DFT results

At the LDA level, ZrTi4Se10 (space group P-3m1) (at 1 GPa) shows a mean density of states in a window of roughly ±0.4 eV centred on E_F of 0.385 states/eV per atom.

According to r2SCAN+rVV10, C2 In1 O1 Ti4 (space group P-6m2) has a formation energy per atom of -1.42 eV atom⁻¹.

According to revTPSS, Ba2 O7 Sb2 (space group C2/m) (on the lattice of Ba2As2O7) has a calculated minimum direct band gap of 2.811 eV.

According to MACE-MPA-0 (machine-learned potential), LaGaO3 (lanthanum gallium oxide) (space group Pm-3m) has an atomic volume of 12.0 Å³ per atom. In experiments on LaGaO3 (Pnma), the volume is 11.74 Å³/atom (diffraction).

According to GGA-PBEsol, Ga2O3 (gallia) (space group P6_3/mmc) has a bulk elastic modulus of 203 GPa. Measurements on Ga2O3 (β, C2/m) find a bulk modulus of 185 GPa (298 K, Voigt average of measured single-crystal stiffnesses).

According to GGA-PBEsol, H6 K2 Ni1 Pd1 (space group P-3m1) (remark: without LO-TO splitting) has a highest-frequency Γ mode without LO–TO splitting of 1515 cm^-1.

At the LDA level, Mn3 Ni2 Pd3 Pt2 (space group P4mm) (remark: doubtful: it includes the strain energy of another functional's geometry) shows a formation energy per atom of 0.07 eV atom⁻¹.

At the r²SCAN level, hemusite (Cu6SnMoS8) (at 4 GPa) shows an atomic volume of 18.6 Å³ per atom.